Computed values

crystal	space group	system	theory	remark	result	experiment
Ca2PtRh3	R-3m, rhombohedral	-	PBEsol+DMFT	-	largest long-lived d-shell local moment in the paramagnetic state 0.117 μB; largest equal-time local magnetic moment of any d shell 1.169 μB	-
HfPtTe8Zr2	P3m1, trigonal	Se substitutional on Te (SeTe) (site 3 of 8), site fraction 1/32	r²SCAN+D3(BJ)	-	substitution energy -0.70 eV	-
Ge3Ti5	P6_3/mcm, hexagonal	Li substitutional on Ge (LiGe), x_Li = 16.7%	PBEsol	-	N(E) within ~0.4 eV of EF 0.896 states/eV per atom	-
2H-Se2W	P6_3/mmc, hexagonal	Ni substitutional on W (NiW), site fraction 1/18	BEEF-vdW	doubtful: the moment doesn't fit the electron count, so bands are partly filled on this k-mesh	M_tot per cell 1.003 μB; largest on-site spin moment 0.220 μB	-
Ni3Pt4Si8Ti	Pm, monoclinic	neutral antisite Ni on the Pt sublattice (NiPt) (site 2 of 4), 32-site supercell	optB88-vdW	-	N(E) within ~0.4 eV of EF 0.429 states/eV per atom	-
Chevrel-phase Mo6S8Y	R-3, rhombohedral	neutral antisite Y on the Mo sublattice (YMo), vs. pure elements, 30 atoms/cell	r²SCAN+rVV10	-	E_form -0.37 eV	-
(110) AgPtScZn surface	F-43m, cubic	9.0 Å thick layer	MACE-MPA-0 (machine-learned potential)	-	surface energy σ 0.88 J m⁻²	-
(010) Ca2MgS3 surface	Immm, orthorhombic	13.8 Å thick layer	GW (G0W0 from PBEsol)	-	calculated energy band gap 4.69 eV	-
Al16Ga2Ir3Rh15	P1, triclinic	middle one of the dopant pairs	PET-OMat-S (machine-learned potential)	-	pair interaction energy E_int (negative values indicate attraction) -0.035 eV	-
AsAuSr	P-6m2, hexagonal	Zn substitutional on Au (ZnAu) (site 2 of 2), site fraction 1/12	HSE06	-	N(E) within ~0.4 eV of EF 0.172 states/eV per atom	-
(010) Cd2ORb2Se2 surface	C2/m, monoclinic	10.6 Å thick layer	r²SCAN+D4	-	ionization energy 4.78 eV	-
(001) C3MoTi3 surface	Cmcm, orthorhombic	6.4 Å thick layer	PET-OMAD-S (machine-learned potential)	-	surface energy σ 2.06 J m⁻²	-
C3Cr2N5Ti6	P1, triclinic	-	PBEsol+DMFT	-	largest long-lived d-shell local moment in the paramagnetic state 1.532 μB; largest equal-time local magnetic moment of any d shell 2.302 μB	-
(11-20) IrSr2Zn surface	R3m, rhombohedral	15.1 Å thick layer	r²SCAN+SOC	doubtful: it includes the strain energy of another functional's geometry	surface energy σ 0.75 J m⁻²	-
CGaHfTa	P-3m1, trigonal	Ge substitutional on Ga (GeGa), site fraction 1/8	optPBE-vdW	doubtful: it includes the strain energy of another functional's geometry	substitution energy -0.07 eV	-
Sc3Te2Se2	C2/m	(110) surface, 11.1 Å film	PBEsol	-	work function 4.26 eV	-
(010) Cl2K surface	C2/m, monoclinic	4.3 Å thick layer	HSE06	-	calculated direct band gap 4.298 eV	-
(010) CsF2Tl surface	C2/m, monoclinic	8.3 Å thick layer	PBEsol	-	surface energy σ 0.13 J m⁻²	-
(001) C3Ti2W2 surface	C2/m, monoclinic	10.3 Å thick layer	HSE06	-	N(E) within ~0.2 eV of EF 0.300 states/eV per atom	-
Hf3ZrSe6	R-3	-	PET-MAD-S 1.6 (machine-learned potential)	-	θD^el 281.1 K	-
ZrO2	P42/nmc	-	GW (G0W0 from PBEsol)	-	calculated maximum bandgap in the neighbourhood of the Fermi energy 5.604 eV; calculated gap between the highest occupied and lowest unoccupied levels 5.604 eV	band gap = 5.8 eV (tetragonal)
SrBiO2Cl	P21/m	(010) surface, 6.3 Å film	HSE06	-	calculated energy band gap 4.41 eV	bulk SrBiO2Cl (Cmcm): band gap = 3.5 eV (powder)
ordered In1.5Ga0.5O3	R-3, rhombohedral	Mg substitutional on Ga (MgGa) (site 1 of 2), site fraction 1/4	r²SCAN-L	doubtful: it includes the strain energy of another functional's geometry	substitution energy 0.25 eV	-
Ti2Al5	P-1	neutral Al-on-Ti antisite, 28-atom cell	HSEsol	-	N(E) within ~0.4 eV of EF 0.410 states/eV per atom	-
(10-11) HfSn6V6 surface	P6/mmm, hexagonal	4.1 Å thick layer	PBEsol	-	N(E) within ~0.2 eV of EF 0.985 states/eV per atom	-
In4N3As	P3m1	(11-20) surface, 3.7 Å film	HISS	-	calculated direct band gap 2.695 eV	-
Pt2Se3TaTe3	Cm, monoclinic	-	PBEsol	without LO-TO splitting	highest-frequency Γ mode without LO–TO splitting 250 cm-1	-
HfPdRhSn	F-43m, cubic	neutral missing Hf atom (VHf), vs. pure elements, 32 atoms/cell	rMS-RPBEl	doubtful: it includes the strain energy of another functional's geometry	E_form 2.17 eV	-
Al3CeNi2	P6/mmm, hexagonal	neutral missing Ce atom (VCe), 36-site supercell	r2SCAN	-	average outward breathing displacement of the defect's nearest neighbours -0.001 Å; largest displacement of a host atom 0.092 Å	-
AuFe2Pt	P4/mmm, tetragonal	-	EAM (force field)	-	elastic modulus C44 75.41 GPa; ν_VRH 0.365; aggregate compressional wave velocity VP 4.055 km/s; S-wave velocity of the polycrystalline material 1.867 km/s; θD^el 262.9 K	-
ordered Si0.5Ge0.3Sn0.2	Imm2, orthorhombic	neutral missing Sn atom (VSn) (next to 2 Ge and 2 Si), vs. pure elements, 30 atoms/cell	HSE06	doubtful: it includes the strain energy of another functional's geometry	E_form 2.91 eV	-
4H-Ge	P63/mmc	Ir substituting for Ge (site 2 of 2), 1 in 32	LDA	doubtful: it includes the strain energy of another functional's geometry	substitution energy 0.94 eV	-